Formula  Symmetry  Case  Functional  Remark  Result  experiment
orthorhombic barium disilicide  -  under 8 GPa  PBEsol  -  theoretical E_g (direct) 0.353 eV  BaSi2 (Pnma): smallest direct gap 1.39 eV (film, 500 nm, 295 K, direct absorption edge from photocurrent spectrum)
Zn₃S₂Se  P6₃mc, no. 186  under 6 GPa  B3PW91  -  theoretical E_g (direct) 3.461 eV  -
carbon dioxide  Pa3̄, no. 205  uniaxially strained by +3% along [110], zero transverse strain  DSH  -  theoretical E_g (direct) 12.35 eV  -
Cs2NaYbCl6  Fm-3m  -  HSE06  4f levels left out  theoretical E_g (direct) 6.781 eV  -
magnesium metagermanate  P2₁/m, no. 11  -  SCAN+rVV10  -  theoretical E_g (direct) 4.012 eV  MgGeO3 (Pbca): optical gap 5.68 eV (polycrystal, 295 K, diffuse reflectance)
C3H3IN2O3  P21/m  at 1.5 GPa  mBJ  -  theoretical E_g (direct) 3.159 eV  -
C₈H₂₆Al₂N₄  P1̄, no. 2  under 3 GPa  DSH  -  theoretical E_g (direct) 7.119 eV  -
Zn3InAlSe6  R3  +3% biaxial strain in the (0001) plane  HSE06  -  theoretical E_g (direct) 2.139 eV; median energy of optical transitions 6.347 eV; E_strained − E_unstrained 11.26 meV per atom; average in-plane stress (tensile positive) 2.395 GPa  -
β-PbO  Pbcm  at 1 GPa  HSE06  -  theoretical E_g (direct) 3.120 eV  PbO (P4/nmm) at ambient pressure: smallest direct gap 2.84 eV (300 K, optical absorption)
C₃H₃BrN₂O₃  P2₁/m, no. 11  -  HSE06+D3  -  theoretical E_g (direct) 4.314 eV  -
LiBa₄TaNb₂O₁₂  I4/mmm, no. 139  constrained to the LiSr₄TaNb₂O₁₂ lattice  evGW@r²SCAN  -  theoretical E_g (direct) 4.749 eV  -
Li₂Ge₂S₃  C2/m, no. 12  constrained to the Li₂Ge₂Se₃ lattice  HSE06  -  theoretical E_g (direct) 1.631 eV; median energy of optical transitions 4.485 eV  -
BaCaPb  Pnma  -1.5% biaxial strain in the (100) plane  HSE06  -  theoretical E_g (direct) 0.702 eV  -
Mg₂LaTaO₆  R3, no. 146  -  r2SCAN  -  theoretical E_g (direct) 4.845 eV  -
W₂S₃Se  R3m, no. 160  biaxial ε_∥ = -3.6%, (0001) plane  HSE06+D3(BJ)  -  theoretical E_g (direct) 2.626 eV  -
Ge₄Zn₂O₄Br₃Cl  P1, no. 1  under 8 GPa  r²SCANh  -  theoretical E_g (direct) 3.026 eV  -
cadmium telluride  P4₂/mnm, no. 136  [001]–[110] shear strain: +3.38%  rev-vdW-DF2  -  theoretical E_g (direct) 0.588 eV  unstrained CdTe (F-43m): band gap 1.5 eV (bulk)
C20H10N2  P-1  at 2 GPa  evGW0@r²SCAN  -  theoretical E_g (direct) 2.236 eV  -
C₁₆H₁₁IO  P1, no. 1  -  LDA  -  theoretical E_g (direct) 1.979 eV  -
RbPH  P1  -  AM05  -  theoretical E_g (direct) 2.050 eV  -
Ca₂GeSe₄  Cmmm, no. 65  constrained to the Ca₂SnSe₄ lattice  r2SCAN  doubtful: the gap is so narrow that the bands may be crossed or inverted  theoretical E_g (direct) 0.055 eV  -
C₂F₃N  Cmc2₁, no. 36  under 3 GPa  PBEsol  -  theoretical E_g (direct) 6.926 eV  -
KNaThCl6  Cm  on the lattice of KNaPuCl6  N12-SX  -  theoretical E_g (direct) 6.687 eV  -
Sr4TaNbO9  P3c1  -  HSE06  -  theoretical E_g (direct) 5.632 eV  -